When InAl3Sb4 (space group Pmn21) (start: r²SCAN) is calculated with GW (G0W0@r2SCAN), the calculated band gap is 1.62 eV.

We ran HSE06 on Ba2CuInS4 (space group I-4) and found that its calculated band gap is 2.15 eV.

When GdTiNbO6 (space group P21/c) is calculated with HSE06, the calculated band gap is 4.94 eV.

We ran r2SCAN on orthorhombic Ba2Ti5O7N2 (space group Fmm2, No. 42) and found that its calculated band gap is 0.00 eV.

When FeGaAlSe4 (space group I-4) is calculated with r2SCAN, the calculated band gap is 0.72 eV.

We ran HSE06 on triclinic potassium gallium sulfide K7Ga9S16 (space group P1, No. 1) and found that its calculated band gap is 3.37 eV.

When orthorhombic CsMg4B3N6 (space group Immm, No. 71) is calculated with HSE06, the calculated band gap is 2.27 eV.

We ran r2SCAN+rVV10 on tetragonal Na2Y2Hg3 intermetallic (space group I4/mmm, No. 139) and found that its calculated band gap is 0.00 eV.

When trigonal Ti(CO3)2 (space group P-3, No. 147) is calculated with HSEsol, the calculated band gap is 3.96 eV.

We ran r2SCANh on GdAg7NbV7O8F32 (space group P1) and found that its calculated band gap is 1.24 eV.

When In2Ti4N5 (space group R-3m) is calculated with r2SCAN, the calculated band gap is 0.00 eV.

When cubic indium nitride InN (space group Pm-3n, No. 223) is calculated with G0W0 with spin-orbit coupling, the calculated band gap is 0.69 eV. As measured, InN (P63mc) has a band gap of 0.7 eV (300 K, direct).

We ran r2SCAN+rVV10 on tetragonal Lu2VO4(AsO4) (space group I-4m2, No. 119) and found that its calculated band gap is 3.83 eV.

When orthorhombic NaYSiO4 (space group Pnma, No. 62) is calculated with r2SCAN, the calculated band gap is 4.99 eV.

We ran HSE06 on CaCu2ZrO4 (space group Pbcm) and found that its calculated band gap is 3.52 eV.

We ran r2SCAN on tetragonal K2Ti2Si2O (space group I4/mmm, No. 139) and found that its calculated band gap is 0.00 eV.

We ran HSE06 on In3GaP4 (space group I-42m) and found that its calculated band gap is 1.61 eV. In experiments on In0.75Ga0.25P (P63mc), the band gap is 1.6 eV (nanostructure, 10 K, photoluminescence assigned to band-to-band emission).

When tetragonal BeZnGe2As4 (space group I-4, No. 82) is calculated with r2SCAN, the calculated band gap is 0.91 eV.

When monoclinic Ag2CdSiTeSe3 (space group Cm, No. 8) is calculated with r2SCANh, the calculated band gap is 1.23 eV.

When monoclinic sodium zirconium nitride Na11Zr24N36 (space group Cm, No. 8) is calculated with r2SCAN, the calculated band gap is 0.00 eV.

When rhombohedral rubidium rhenium fluoride RbReF6 (space group R-3, No. 148) is calculated with r2SCAN, the calculated band gap is 0.47 eV.

We ran HSE06 on triclinic Sb2AsI9Br6Cl18 (space group P-1, No. 2) and found that its calculated band gap is 1.30 eV.

We ran HSE06 on monoclinic rubidium barium hafnium oxide Rb2BaHfO4 (space group P2/c, No. 13) and found that its calculated band gap is 4.54 eV.

When molybdite (MoO3) is calculated with r2SCAN+rVV10, the calculated band gap is 2.32 eV. Experiment gives it a band gap of 3.0 eV (orthorhombic layered).